{"formula": "InAlO3", "sg": "P63/mmc", "case": "-1% uniaxial strain along [0001]", "xc": "DFT (PBEsol)", "average volume per atom [Å^3/atom]": 10.9}
{"formula": "Au2CuIn", "sg": "Pmmm", "xc": "DFT (PBEsol)", "average volume per atom [Å^3/atom]": 16.5}
{"formula": "LuMn4Al8 intermetallic", "sg": "I4/mmm, No. 139", "xc": "DFT (PBEsol)", "average volume per atom [Å^3/atom]": 14.1}
{"formula": "WN2", "sg": "P-6m2", "case": "+1% uniaxial strain along [1-100]", "xc": "optB88-vdW", "average volume per atom [Å^3/atom]": 9.7, "expt.": "unstrained WN2 (R-3m): volume = 13.18 Å³/atom (diffraction)"}
{"formula": "tungsten molybdenum rhenium sulfide (WMo2ReS8)", "sg": "Pmm2, No. 25", "xc": "PBE+D3(BJ)", "average volume per atom [Å^3/atom]": 17.2}
{"formula": "V2MoRu intermetallic", "sg": "Fm-3m, No. 225", "case": "at 4.5 gigapascals", "xc": "MACE-MPA-0 (machine-learned potential)", "average volume per atom [Å^3/atom]": 13.9}
{"formula": "Pt3Ni5Ge3Si5", "sg": "Pm, No. 6", "case": "+1.5% equibiaxial strain in (001)", "xc": "SevenNet-l3i5 (machine-learned potential)", "average volume per atom [Å^3/atom]": 14.0}
{"formula": "barium zirconate", "sg": "I4/mcm, No. 140", "xc": "DFT (PBEsol)", "average volume per atom [Å^3/atom]": 14.7, "expt.": "BaZrO3 (Pm-3m): volume = 14.73 Å³/atom (diffraction)"}
{"formula": "cesium potassium holmium chloride (Cs2KHoCl6)", "sg": "Fm-3m, No. 225", "xc": "DFT (PBEsol)", "average volume per atom [Å^3/atom]": 33.9}
{"formula": "CuAu-ordered GaAlAs2", "sg": "P-4m2, No. 115", "case": "+2% [001] uniaxial strain", "xc": "PBE+D3(BJ)", "average volume per atom [Å^3/atom]": 23.1}
{"formula": "rock-salt ZrN", "sg": "Fm-3m", "case": "+1% uniaxial strain along [001]", "xc": "DFT (PBEsol)", "average volume per atom [Å^3/atom]": 11.9, "expt.": "unstrained ZrN (Fm-3m): volume = 11.99 Å³/atom (diffraction)"}
{"formula": "2H-SiC", "sg": "P63mc", "xc": "PET-OMat-S (machine-learned potential)", "average volume per atom [Å^3/atom]": 10.5, "expt.": "volume = 10.34 Å³/atom (diffraction)"}
{"formula": "cadmium zinc telluride (CdZnTe2)", "sg": "P3m1, No. 156", "case": "-1.5% equibiaxial strain in (0001)", "xc": "PET-OMAD-S (machine-learned potential)", "average volume per atom [Å^3/atom]": 30.4}
{"formula": "rubidium bismuth oxide (RbBiO2)", "sg": "R-3m, No. 166", "xc": "WC", "average volume per atom [Å^3/atom]": 18.5}
{"formula": "tantalum niobium carbide (TaNb2C3)", "sg": "Cmmm, No. 65", "xc": "MACE-MPA-0 (machine-learned potential)", "average volume per atom [Å^3/atom]": 11.3}
{"formula": "Nb2AsP", "sg": "Pc, No. 7", "case": "-1.5% [100] uniaxial strain", "xc": "DFT (PBEsol)", "average volume per atom [Å^3/atom]": 16.2}
{"formula": "Ge4SSe7", "sg": "C2, No. 5", "xc": "DFT (r2SCAN)", "average volume per atom [Å^3/atom]": 27.7}
{"formula": "FeMg3S8", "sg": "R-3", "xc": "PET-OMat-S (machine-learned potential)", "average volume per atom [Å^3/atom]": 17.4}
{"formula": "w-boron arsenide", "xc": "MACE-MPA-0 (machine-learned potential)", "average volume per atom [Å^3/atom]": 14.1, "expt.": "BAs (F-43m): volume = 13.63 Å³/atom (diffraction)"}
{"formula": "Nb8MnOs6 intermetallic", "sg": "Cmm2, No. 35", "xc": "DFT (PBE)", "average volume per atom [Å^3/atom]": 16.4}
{"formula": "La2LuAlO6", "sg": "P4/mmm", "xc": "DFT (r2SCAN)", "average volume per atom [Å^3/atom]": 13.0}
{"formula": "GeZr2NbO8", "sg": "P-4m2, No. 115", "xc": "DFT (PBE)", "average volume per atom [Å^3/atom]": 11.4}
{"formula": "TaNb2CN2", "sg": "P-6m2, No. 187", "xc": "DFT (PBEsol)", "average volume per atom [Å^3/atom]": 10.8}
{"formula": "lanthanum zinc boride (LaZn2B)", "sg": "P6222, No. 180", "xc": "DFT (PBE)", "average volume per atom [Å^3/atom]": 19.0}